Simulation summary

Ge1 I1 K1 O6 [P312], neutral iodine on the germanium site, supercell size: 54 atoms; DFT-r2SCAN (remark: doubtful: the moment doesn't fit the electron count, so bands are partly filled on this k-mesh); total spin moment per cell 0.717 μB; highest spin moment of any atom 0.035 μB
Au2 Ni3 Sn2 (0001) surface [R$\bar{3}$m], t$_{film}$ = 13.5 Å; DFT-PBEsol; E$_{vac}$ − E$_{F}$ 4.8 eV
B1 Ga1 P2 Si4 [I$\bar{4}$]; DFT-PBEsol; incompressibility 101 GPa
O4 Ti1 Zr1 (100) surface [P$\bar{4}$2$_{1}$m], t$_{film}$ = 7.1 Å; OFR2; calculated minimum direct band gap 2.771 eV; vs experiment: bulk O4 Ti1 Zr1 (alloy, Pbcn): band gap = 3.65 eV (diffuse reflectance at room temperature)
Al16 Ir7 Ti6 [Fm$\bar{3}$m], palladium replacing iridium (site 1 of 2), sublattice concentration 1/7; vdW-DF-cx (remark: doubtful: it includes the strain energy of another functional's geometry); energy of substitution 0.2 eV
Sr3AlO [Pm-3m], neutral O vacancy, 40-atom cell, from the pure elements; DFT-r2SCAN (remark: doubtful); E$_{f}$ 6.6 eV
Gd1 K1 Te2 (11$\bar{2}$0) surface [R$\bar{3}$m], t$_{film}$ = 8.9 Å; DFT-r2SCAN; highest spin moment of any atom 7.084 μB
stibnite Sb$_{2}$S$_{3}$ [Pnma], selenium replacing sulfur (3-fold site), sublattice concentration 1/24; r²SCAN+D4 (remark: doubtful: it includes the strain energy of another functional's geometry); energy of substitution 0.2 eV